First-principles data

Compound & Space group & System & Functional & Remark & Result & experimental value \\
\hline
rock-salt CaTe & Fm-3m & -2% biaxial strain in the (111) plane & vdW-DF & - & volume 33.3 Å^3/atom & unstrained CaTe (Fm-3m): volume 31.93 Å³/atom (diffraction) \\
trigonal LaSi₂Ge₂ & P-3m1, trigonal & - & DFT (PBEsol) & - & incompressibility 75 GPa & - \\
tetragonal BaCu₂Se₂ & I4/mmm, tetragonal & - & DFT (PBE) & - & volume 22.1 Å^3/atom & volume 21.52 Å³/atom (diffraction) \\
Sc2InGaN4 & R-3m & - & PET-OMAD-S (machine-learned potential) & - & κ_l,avg (300 K) 7.117 W/(m K); in-plane (⊥ c) lattice thermal conductivity at 300 K 8.400 W/(m K); phonon thermal conductivity along the c-axis at 300 K 4.553 W/(m K); orientation-averaged phonon thermal conductivity at 300 K for isotopically pure material 7.136 W/(m K) & - \\
delta-Al3Ni2 & P-3m1 & +2% uniaxial strain along [0001] & LDA (VWN) & - & N(E) within ~0.2 eV of E_F 0.262 states/eV per atom & - \\
delta-titanium(II) hydride & Fm-3m, cubic & - & MACE-MPA-0 (machine-learned potential) & without LO-TO splitting & highest-frequency Γ mode without LO–TO splitting 1270 cm-1 & - \\
B2AsSb & P-4m2 & -0.75% biaxial strain in the (001) plane & DFT (LDA) & - & ΔE vs. the undeformed cell 1.585 meV atom⁻¹; mean in-plane normal stress in the tension-positive convention -2.055 GPa & - \\
TiCuAl2 & R3m & - & PET-OMAD-S (machine-learned potential) & - & C44 52.67 GPa; isotropic Poisson ratio (VRH) 0.335; polycrystalline longitudinal sound velocity 5.708 km s⁻¹; shear sound speed (polycrystalline) 2.845 km s⁻¹; Debye temperature Θ_D from the average sound velocity 386.8 K & - \\
half-Heusler YNiSb & - & ε_[001] = +1.5%, uniaxial & DFT (PBEsol) & - & lowest ω_opt(Γ) (< 0 if imaginary) 164.3 cm-1; κ_l,avg (300 K) 8.929 W/(m K); in-plane (⊥ c) lattice thermal conductivity at 300 K 9.168 W/(m K); phonon thermal conductivity along the c-axis at 300 K 8.452 W/(m K); orientation-averaged phonon thermal conductivity at 300 K for isotopically pure material 9.150 W/(m K) & unstrained YNiSb (F-43m): thermal conductivity 2.3 W/(m K) (300 K, lattice part) \\
rock-salt ScAs & Fm-3m & - & DFT (PBEsol) & - & volume 19.9 Å^3/atom & volume 20.39 Å³/atom (diffraction) \\
Ni3Si & Pm-3m & at 3 GPa & DFT (r2SCAN) & - & volume 10.3 Å^3/atom & - \\
rocksalt hafnium(III) nitride & Fm-3m, cubic & biaxial ε_∥ = +1.2%, (110) plane & DFT (PBEsol) & - & bulk resistivity at room temperature 12.1 μΩ·cm & unstrained HfN (rock-salt, Fm-3m): resistivity 33 μΩ cm (bulk, approximate) \\
cubic Y₂ZnHg & Fm-3m, cubic & - & DFT (LDA) & doubtful: the average over energy may be far from the value at the Fermi level itself, and can even change the other way & N(E) within ~0.4 eV of E_F 0.957 states/eV per atom & - \\
tetragonal YScIn₂N₄ & I-4m2, tetragonal & - & DFT (r2SCAN) & - & effective mass of electrons 0.21 m_0 & - \\
cubic LiMgPdSn & F-43m, cubic & - & DFT (LDA) & without LO-TO splitting & highest-frequency Γ mode without LO–TO splitting 356 cm-1 & - \\
zincblende cadmium monosulfide & - & - & Stillinger-Weber (force field) & - & volume 24.8 Å^3/atom & volume 24.81 Å³/atom (diffraction) \\